DFT results

When InAgRb$_{2}$Cl$_{6}$ double perovskite is calculated with PET-OMAD-S (machine-learned potential), the volume per atom is 27 Å^3/atom.
When cesium potassium hydride (CsK<sub>3</sub>H<sub>4</sub>) (I4/mmm) (+0.8% biaxial strain parallel to (001)) is calculated with r2SCAN, the volume per atom is 26 Å^3/atom.
When scandium selenide (Sc<sub>2</sub>Se) (I4/mmm) is calculated with LDA, the volume per atom is 18 Å^3/atom.
We ran r2SCAN on the Au-In-Sn compound Au<sub>3</sub>In<sub>2</sub>Sn (R32) and found that its volume per atom is 23 Å^3/atom.
When Ba2HfS2Se2 (I4/mmm) (+2.4% biaxial strain in the (001) plane) is calculated with rVV10+SOC, the volume per atom is 30 Å^3/atom.
We ran HSE06 on Fe2IrZn (P4/mmm) and found that its volume per atom is 13 Å^3/atom.
We ran HISS on SnGe<sub>4</sub>C (I-4m2) (P = 3 GPa) and found that its volume per atom is 19 Å^3/atom.
We ran optPBE-vdW on CaC2N2Se2 (C2/c) (+3.6% uniaxial strain along [010]) and found that its volume per atom is 19 Å^3/atom.
We ran MACE-MPA-0 (machine-learned potential) on Ce<sub>2</sub>O<sub>2</sub>Se (P-3m1) and found that its volume per atom is 19 Å^3/atom.
When barium ruthenium arsenide (BaRuAs) (P4/nmm) (+1% biaxial strain parallel to (001)) is calculated with HSE06, the volume per atom is 29 Å^3/atom.
When B<sub>3</sub>P<sub>2</sub>Sb (Imm2) is calculated with LDA, the volume per atom is 13 Å^3/atom.
When barium europium iridium germanide (BaEuIr<sub>2</sub>Ge<sub>6</sub>) (Amm2) is calculated with r2SCAN, the volume per atom is 20 Å^3/atom.
We ran LDA on TlCdAsCl<sub>6</sub> (P312) and found that its volume per atom is 27 Å^3/atom.
When Ga2SeTe2 (Imm2) (+1% biaxial strain in the (001) plane) is calculated with LDA, the volume per atom is 28 Å^3/atom.
When rhodium lithium silicide (Rh<sub>2</sub>LiSi<sub>2</sub>) (P4/mbm) is calculated with PBEsol, the volume per atom is 13 Å^3/atom.
We ran PET-OMAD-S (machine-learned potential) on Bi<sub>2</sub>GeO<sub>5</sub> (Cmc2<sub>1</sub>) (-0.75% biaxial strain parallel to (100)) and found that its volume per atom is 14 Å^3/atom. In the lab, unstrained Bi2GeO5 (Cmc21) shows a volume of 14.46 Å³/atom (diffraction).
We ran HSE06 on Rb<sub>2</sub>VCl<sub>3</sub>F (Immm) (remark: not the ground state) and found that its volume per atom is 26 Å^3/atom.
We ran rVV10 on zinc bismuth iodide (ZnBiI) (Cmcm) (under uniaxial strain of +0.8% in the [001] direction) and found that its volume per atom is 37 Å^3/atom.
We ran HSE06 on silver bismuth oxide (AgBi<sub>3</sub>O<sub>6</sub>) (P2/m) and found that its volume per atom is 15 Å^3/atom.
When platinum copper telluride (PtCuTe<sub>4</sub>) (P2/m) is calculated with r2SCAN+D3(BJ)-ATM, the volume per atom is 24 Å^3/atom.
We ran PET-OMAD-S (machine-learned potential) on wurtzite GaAs (P6<sub>3</sub>mc) and found that its volume per atom is 23 Å^3/atom. In the lab, GaAs (F-43m) shows a volume of 22.59 Å³/atom (diffraction).
We ran r2SCAN on the W-Rh-Al compound WRh<sub>2</sub>Al (P4/mmm) and found that its volume per atom is 14 Å^3/atom.
When the Ta-Nb compound Ta<sub>4</sub>Nb<sub>3</sub> (R-3m) is calculated with PET-OMAD-S (machine-learned potential), the volume per atom is 18 Å^3/atom.
We ran WC on the Ni-Au-In compound Ni<sub>2</sub>AuIn<sub>2</sub> (P3m1) and found that its volume per atom is 17 Å^3/atom.